DFT results

## AlF$_{3}$ (space group Pm-3m, No. 221), +0.75% biaxial strain in the (111) plane
DFT-PBEsol results
minimum optical phonon frequency ω$_{min}$ at the Γ point (imaginary modes negative): 212.7 1/cm
average ε$_{∞}$: 1.919
static refractive index n(0) averaged over directions: 1.385
birefringence Δn (n$_{e}$ − n$_{o}$): -0.003
observed: unstrained AlF3 (R-3c): refractive index 1.35 (at 500 nm)

## Ga$_{2}$NAs (space group P-4m2, No. 115), +1.12% shear strain between [100] and [001]
DFT-PBEsol results
remark: without LO-TO splitting
ω$_{max}$(Γ): 454 1/cm

## InAl$_{5}$N$_{6}$ (space group Cm, No. 8)
DFT-PBEsol results
atomic volume: 11.2 Å^3/atom

## MoReS$_{4}$ (space group R3m, No. 160), at 3 GPa
r2SCAN+D3(BJ) results
length of lattice vector a: 3.174 Å
unit cell dimension c: 34.94 Å
crystal density: 6.707 g/cm^3
nearest-neighbor distance averaged over all atoms: 2.386 Å
shortest S–neighbor distance in the first coordination shell: 2.372 Å
longest S bond length in the first coordination shell: 2.399 Å

## LaBiFe$_{2}$O$_{6}$ (space group R3, No. 146), -1% biaxial strain in the (0001) plane
DFT-PBE results
largest atomic spin magnetic moment: 3.682 Bohr magnetons
strain energy per atom: 2.527 meV atom⁻¹
avg. in-plane stress (+ = tension): -3.025 GPa

## Ti$_{3}$Pt$_{3}$Ge$_{2}$Si (space group C222, No. 21)
DFT-PBE results
crystal density: 9.442 g/cm^3
nearest-neighbor distance averaged over all atoms: 2.563 Å
length of lattice vector a: 5.959 Å
cell parameter along the b axis: 17.87 Å
unit cell dimension c: 5.961 Å

## rutile MgF2 (space group P42/mnm), -2.4% biaxial strain in the (001) plane
DFT-PBEsol results
strain energy per atom: 8.613 meV atom⁻¹
avg. in-plane stress (+ = tension): -4.860 GPa

## AlAs (space group Pa-3, No. 205)
DFT (r2SCAN) results
crystal density: 3.997 g/cm^3
nearest-neighbor distance averaged over all atoms: 2.409 Å
length of lattice vector a: 6.970 Å
minimum pair distance r$_{min}$ around Al sites: 2.409 Å
observed: AlAs (zincblende, F-43m): density 3.7 g/cm³ (298 K)

## wurtzite SnC, +0.75% biaxial strain in the (0001) plane
DFT-PBE results
minimum optical phonon frequency ω$_{min}$ at the Γ point (imaginary modes negative): 98.24 1/cm

## KSrCO$_{3}$F (space group P-6m2, No. 187), on the lattice of KCaCO3F
DFT-PBE results
calculated direct gap E$_{g}$,dir: 4.457 eV
observed: unstrained KSrCO3F (P-6m2): optical gap 6.36 eV (single crystal, UV transmission cut-off wavelength)

## Mn$_{3}$ZnN (space group Pm-3m, No. 221)
DFT (r2SCAN) results
density of states N(E) averaged over approximately E$_{F}$ ± 0.2 eV: 0.526 states/eV per atom
DOS spin polarization near E$_{F}$: -22.34 %
largest atomic spin magnetic moment: 3.056 Bohr magnetons
observed: ordered moment 1 μB (cubic, for Mn, 4.2 K, Mn II site)

## GeSi$_{2}$N$_{4}$ (space group Cc, No. 9), +0.8% uniaxial strain along [100]
HSE06@PBE results
calculated direct gap E$_{g}$,dir: 4.851 eV

## CdHgBeTe$_{3}$ (space group P3m1, No. 156)
MACE-MPA-0 (machine-learned potential) results
atomic volume: 32.0 Å^3/atom

## Pt$_{2}$CoNiSi$_{4}$ (space group Pm, No. 6)
DFT-PBEsol results
density of states at the Fermi level: 0.291 states/eV per atom

## 14H-SiC
PBE+D3 results
calculated band-gap energy: 1.80 eV
observed: SiC (4H polytype, P63mc): band gap 3.26 eV

## Pt$_{3}$Se$_{4}$Te$_{2}$ (space group P3m1, No. 156), -2% biaxial strain in the (0001) plane
rev-vdW-DF2 results
atomic volume: 21.7 Å^3/atom

## PbCdSSe (space group Pmm2, No. 25)
PET-OMat-S (machine-learned potential) results
G$_{H}$: 15.00 GPa
VRH-averaged elastic modulus E: 38.26 GPa

## Ag$_{2}$InCrF$_{7}$ (space group Imma, No. 74)
PBE+U results
length of lattice vector a: 7.611 Å
cell parameter along the b axis: 11.16 Å
unit cell dimension c: 8.104 Å

## GeSiC$_{2}$ (space group P6$_{3}$mc, No. 186)
DFT-PBE results
static k value: 10.9

## CuHV$_{2}$O$_{6}$ (space group R3, No. 146)
vdW-DF-C09 results
atomic volume: 9.1 Å^3/atom

## TaTi$_{3}$O$_{8}$ (space group C222, No. 21)
SevenNet-0 (machine-learned potential) results
K$_{0}$: 157 GPa

## R8 Si (space group R-3)
PET-OMAD-S (machine-learned potential) results
elastic constant C$_{44}$: 37.16 GPa
Poisson's ratio ν$_{H}$ in the Hill approximation: 0.287
empirical Vickers hardness estimate: 6.185 GPa
polycrystalline longitudinal elastic wave velocity v$_{l}$: 7.196 km s⁻¹
S-wave velocity of the polycrystalline material: 3.934 km s⁻¹
Debye temperature from elastic constants: 501.9 K
observed: Si (Fd-3m): microindentation hardness 11.27 GPa, longitudinal speed of sound 9 km/s (anisotropic), transverse speed of sound 5.84 km/s, Debye temperature 645 K (compiled low-temperature limit); Si (diamond, Fd-3m): Poisson's ratio 0.27 (single crystal, 300 K)

## Fe$_{2}$SiO$_{4}$ (space group Fmm2, No. 42)
DFT (LDA) results
ΔH$_{f}$: -1.85 eV/atom
observed: Fe2SiO4 (Pnma): formation enthalpy -1480 kJ/mol (298.15 K, HF solution calorimetry)

## BaAl$_{2}$ZrO$_{6}$ (space group P4/mmm, No. 123)
DFT (LDA) results
CBM effective mass: 0.60 m_0